First-principles data

PBE run on Cs2AgFeF6 (Fm-3m) finished: V/N = 18.3 Å^3/atom
PBE run on MgGe(BO3)2 (No. 148) finished: V/N = 9.0 Å^3/atom
r²SCAN run on AcHfTaO6 (No. 149) finished: V/N = 15.0 Å^3/atom
r²SCAN run on RbTaO3 (R3m) finished: V/N = 13.3 Å^3/atom; vs lab value: RbTaO3 (C2/m): volume = 16.53 Å³/atom (diffraction)
r²SCAN run on BaLa2PdO5 (P4/mbm) finished: V/N = 15.7 Å^3/atom
r2SCAN+U run on BeAlCrO4 (No. 62) finished: V/N = 8.6 Å^3/atom
r²SCAN run on BaZn2 (No. 191) finished: V/N = 28.2 Å^3/atom
PBE run on La2GeI2 (R-3m) finished: V/N = 41.2 Å^3/atom; vs lab value: volume = 37.51 Å³/atom (diffraction)
r2SCAN+rVV10 run on K2AgCl3 (No. 194) finished: V/N = 29.0 Å^3/atom
r²SCAN run on KTaN2 (P63/mmc) finished: V/N = 13.7 Å^3/atom
r²SCAN run on BaSrO2 (No. 187) finished: V/N = 18.7 Å^3/atom
r2SCAN+rVV10 run on CrPS4 (No. 12) finished: V/N = 20.2 Å^3/atom; vs lab value: CrPS4 (C2): volume = 20.16 Å³/atom (diffraction)
r²SCAN run on Na (Im-3m) finished: V/N = 37.7 Å^3/atom; vs lab value: volume = 39.49 Å³/atom (293 K, diffraction)
r²SCAN run on NaB3CN2 (No. 6), spin-restricted finished: V/N = 11.2 Å^3/atom
r²SCAN run on La5CAs3 (No. 193) finished: V/N = 26.3 Å^3/atom
HSEsol run on CsSr3GeCl3 (No. 221) finished: V/N = 32.0 Å^3/atom